First-principles data

1. Co$_{2}$Pt$_{2}$Ni$_{3}$Al$_{7}$ (space group No. 123), on the lattice of Ir2Pt2Ni3Al7: MACE-MPA-0 (machine-learned potential) Hill shear modulus 49.29 GPa, polycrystalline Young's modulus (Hill) 131.9 GPa, elastic constant C$_{11}$ 185.7 GPa, elastic constant C$_{12}$ 103.8 GPa, elastic constant C$_{13}$ 124.0 GPa, elastic constant C$_{33}$ 149.4 GPa
2. NbS$_{2}$ (space group No. 194), started as P63/mmc: PBEsol+DMFT largest screened d-shell local moment in the paramagnetic phase 0.256 Bohr magnetons, largest instantaneous d-shell magnetic moment 1.695 Bohr magnetons, ratio of the quasiparticle effective mass to the band mass 1.144
3. Sr$_{2}$Ge$_{3}$Se$_{8}$ (space group No. 12), at 1 GPa: r2SCAN meta-GGA distance from Ge to its farthest first-shell neighbor 2.666 Å, volumetric strain -2.103 %
4. CoGa$_{2}$O$_{6}$ (space group No. 58), on the lattice of IrGa2O6: GGA-PBEsol net spin moment 0.3 μB per atom
5. Y$_{3}$Co$_{7}$Ir$_{2}$ (space group No. 166): SevenNet-0 (machine-learned potential) atomic volume 15 Å³/atom
6. CaNi$_{3}$SiGe$_{3}$O$_{12}$ (space group No. 148): GGA-PBEsol (remark: doubtful: the cell isn't fully relaxed) hole effective mass (harmonic mean over directions) 5.092 m₀, highest spin magnetic moment among all atomic sites 0.025 Bohr magnetons
7. Ga$_{5}$Al$_{2}$Sb$_{7}$ (space group No. 119), +2.4% uniaxial strain along [001]: HSE06 hybrid DFT calculated smallest valence-to-conduction band gap at the same k-point 0.992 eV, strain energy 3.434 meV per atom, uniaxial stress σ (positive in tension) 1.586 GPa
8. Pt$_{2}$Pd$_{5}$ (space group No. 12), -1% biaxial strain in the (001) plane: WC density of states within about 0.2 eV of the Fermi energy 1.972 states/eV per atom
9. KHgBr3 (space group Pm-3m): DFT-LDA bulk modulus B$_{0}$ 34 GPa
10. ordered AlP$_{0.5}$As$_{0.5}$ (space group No. 160): GFN1-xTB (tight binding) atomic volume 21 Å³/atom
11. Pb$_{2}$CdSnS$_{4}$ (space group No. 166): r2SCAN+SOC hole effective mass (harmonic mean over directions) 0.268 m₀
12. Cr$_{3}$NiSi$_{4}$ (space group No. 146): SevenNet-0 (machine-learned potential) (remark: without LO-TO splitting) highest phonon wavenumber at q = 0 (without LO–TO splitting) 367 1/cm
13. C$_{14}$H$_{8}$S$_{2}$ (space group No. 14), at 2 GPa: rVV10 effective mass of electrons 1.71 m₀
14. GdPt3Ge (space group P4mm), on the lattice of ScPt3Ge: GGA-PBEsol bulk modulus B$_{0}$ 151 GPa
15. Fe5Ga2Al (space group I4/mmm), no spin: r2SCAN meta-GGA density of states within about 0.2 eV of the Fermi energy 1.440 states/eV per atom, ΔE relative to the FM-initialized calculation 622.2 meV per Fe atom
16. Li$_{2}$FeO$_{4}$ (space group No. 63): mBJ (remark: not the ground state) hole effective mass (harmonic mean over directions) 1.899 m₀, highest spin magnetic moment among all atomic sites 0.893 Bohr magnetons
17. Sb$_{3}$AsS$_{3}$ (space group No. 166), -0.75% biaxial strain in the (0001) plane: r2SCAN+D3(BJ) atomic volume 25 Å³/atom
18. La$_{2}$GaAl$_{2}$Ge (space group No. 187): r2SCAN meta-GGA atomic volume 24 Å³/atom
19. Cs$_{2}$AuBi (space group No. 63), +3% biaxial strain in the (001) plane: GGA-PBEsol calculated smallest valence-to-conduction band gap at the same k-point 0.876 eV
20. NbW$_{4}$ (space group No. 87): r2SCAN meta-GGA density of states within about 0.2 eV of the Fermi energy 0.365 states/eV per atom, Hill shear modulus 133.2 GPa, polycrystalline Young's modulus (Hill) 346.1 GPa, elastic constant C$_{11}$ 471.1 GPa, elastic constant C$_{12}$ 205.6 GPa, elastic constant C$_{13}$ 182.5 GPa
21. open-framework Si (Si24) (space group No. 63), +1.12% shear strain between [010] and [100]: B3PW91 calculated smallest valence-to-conduction band gap at the same k-point 1.592 eV [experimental value: unstrained Si (Cmcm): smallest direct gap = 1.39 eV (powder, optical absorption edge)]
22. ZrTaSTe$_{3}$ (space group No. 156): PET-OMAD-S (machine-learned potential) (remark: doubtful: it includes the strain energy of another functional's geometry) ΔH$_{f}$ -0.7 eV per atom
23. Ti$_{3}$RuCoCu (space group No. 139), I4/mmm order with 80% unlike pairs: GGA-PBEsol density of states within about 0.4 eV of the Fermi energy 0.930 states/eV per atom, spin polarization near E$_{F}$ 9.41 %, highest spin magnetic moment among all atomic sites 0.584 Bohr magnetons, configurational energy (P4mm ordering taken as zero) 9.249 meV per atom
24. MnAu$_{5}$ (space group No. 38): GGA-PBEsol net spin moment 0.0 μB per atom
25. ordered Si$_{0.5}$Sn$_{0.5}$ (space group No. 186): GGA-PBEsol Debye temperature from elastic wave velocities 320.1 K
26. Pb2HgO2Cl2 (space group C2/m), +2.4% biaxial strain in the (010) plane, other dimensions held: r2SCAN+rVV10 mean nearest-neighbour (NN) spacing 2.430 Å
27. Ta$_{2}$V$_{3}$W (space group No. 166), +2% biaxial strain in the (11-20) plane: DFT-LDA atomic volume 15 Å³/atom
28. Ti$_{3}$Cu$_{4}$ (space group No. 139): EAM (force field) atomic volume 14 Å³/atom [experimental value: volume = 13.86 Å³/atom (diffraction)]
29. GdC$_{2}$ (space group No. 15): HSE06 hybrid DFT atomic volume 15 Å³/atom
30. ZnHg$_{4}$Se$_{2}$Te$_{3}$ (space group No. 119), -1% biaxial strain in the (001) plane: Stillinger-Weber (force field) atomic volume 30 Å³/atom
31. corundum-type Mg$_{4}$Ta$_{2}$O$_{9}$ (space group No. 165), +1% biaxial strain in the (11-20) plane: r2SCAN0 calculated smallest valence-to-conduction band gap at the same k-point 7.030 eV
32. W$_{2}$TiS$_{2}$Se$_{4}$ (space group No. 156), -3.6% uniaxial strain along [11-20]: HSE06+D3(BJ) calculated E$_{g}$ 0.0 eV